At the optPBE-vdW level, PdAlSb (F4̄3m) (at the lattice parameters of NiAlSb) shows a density of states within about 0.2 eV of the Fermi energy of 0.255 states/eV per atom and a mean carrier speed at the Fermi energy of 8.294 10⁵ m/s.
According to DFT-HSE06, ordered Al₀.₈Ga₀.₂N (Immm) ((001) plane strained biaxially by -3.6%) has a calculated minimum direct band gap of 4.453 eV.
According to DFT-r2SCAN, MnP-type tungsten phosphide ((010) plane strained biaxially by +2%) (remark: without LO-TO splitting) has a maximum zone-center phonon frequency (no LO-TO splitting) of 402 cm-1.
According to HISS, ordered Cu₂HgSi₀.₅Ge₀.₅S₄ (Pm) has a calculated minimum direct band gap of 2.060 eV and a harmonic average of the effective mass of holes over crystal directions of 0.571 mₑ.
According to DFT-PBEsol, NiAs-type IrSn (P6₃/mmc) has a volume per atom of 19 Å^3/atom. When it is measured, the volume is 19.05 Å³/atom (diffraction).
According to DFT-PBEsol, TiSiTaC₃ (Imm2) has a volume per atom of 10 Å^3/atom.
At the HSE03 level, RbNa₄AuP₂ (R3̄m) shows a bulk elastic modulus of 21 GPa.
At the PBEsol+DMFT level, ZrTi2B2 (I4/mmm) shows a largest lasting magnetic moment of any d shell in the paramagnetic regime of 0.221 Bohr magnetons, a max. instantaneous d moment of 1.626 Bohr magnetons and a m*/m_band of 1.192.
According to DFT-r2SCAN, InAuSb2 (Pmm2) has a bulk elastic modulus of 65 GPa.
At the DFT-PBEsol level, SrNiGa₃ (I4mm) shows a single-crystal elastic constant C33 of 116.1 GPa, a single-crystal elastic constant C44 of 42.15 GPa, a directionally averaged bare plasma frequency of 5.477 eV, a basal-plane Drude plasma energy ħω_p of 5.659 eV, a Drude plasma frequency for light polarized along c of 5.095 eV and a direction-averaged ρλ of 11.19 10⁻¹⁶ Ω m².
According to GW (G₀W₀@HSE06), B₃N₂P (Imm2) ((100) plane strained biaxially by +1.2%) has a calculated minimum direct band gap of 1.841 eV.
According to DFT-PBEsol, spinel cadmium gallate has a minimum optical phonon frequency ω_min at the Γ point (imaginary modes negative) of 129.1 cm-1.
According to DFT-HSE06, ordered Cs₁.₅Rb₀.₅LiP (Pm) (uniaxial [100] strain of +3%) has a calculated minimum direct band gap of 1.577 eV.
According to r2SCAN-L, AuIn2 (P4/mmm) has a volume per atom of 24 Å^3/atom. When AuIn2 (Fm-3m) is measured, the volume is 22.91 Å³/atom (diffraction).
According to DFT-HSE06, In₂Sb (P6₃/mmc) has a density of states within about 0.4 eV of the Fermi energy of 0.340 states/eV per atom.
At the DFT-PBEsol level, KBaSF (P4/nmm) (remark: without LO-TO splitting) shows a maximum zone-center phonon frequency (no LO-TO splitting) of 298 cm-1.